Computed values

A sheet of Bi2Sb2STe5 in P2/m (2 layers) was studied in TASK, where its ionization potential equals 4.96 eV.

AgAl2In3Se8 in P-4 was studied in evGW0@r2SCAN, where its calculated energy gap equals 1.63 eV.

Within vdW-DF, a Cu dopant on a Ni site in V7Ni in Im-3m (on 1 of 4 sublattice sites) is found to have a DOS within ~0.4 eV of EF of 1.384 states/eV per atom.

full-Heusler MnCu2In was studied in PBEsol+SOC, where its magnetization M equals 0.94 μ_B/atom. In the lab, it shows a saturation moment per atom of 0.988 μB (L2_1).

Y3AgCu2 in P4/mmm was studied in PBEsol, where its incompressibility equals 76 GPa.

Within HSE06+D3, an isolated sheet of titanium(IV) sulfide in P6_3mc (3L) is found to have a calculated energy gap of 0.61 eV. As measured, TiS2 (P-3m1) has a band gap of 1.0 eV (film, 1 layer, ARPES).

WSiC2 in R3m was studied in LAK, where its DOS within ~0.4 eV of EF equals 0.336 states/eV per atom.

the Rb3OI(11-20) surface in P6_3/mmc (d_slab = 11.6 Å) was studied in LDA, where its calculated minimum direct band gap equals 0.604 eV.

The (110) surface of CoCu2Al2 in I4mm (4.2 Å film) was studied in r2SCAN+rVV10, where its magnetization M equals 0.31 μ_B/atom.

The (010) surface of ZrTiSiGe in Pm (5.5 Å film) was studied in PBEsol, where its γ_surf equals 1.84 J/m^2.

the KCaAs(1 0 0) surface in P4/nmm (d_slab = 7.6 Å) was studied in LDA, where its electron affinity χ equals 3.05 eV.

Within PBEsol, GdPd2SiGe in Cmcm is found to have a ΔEf of -0.94 eV atom⁻¹.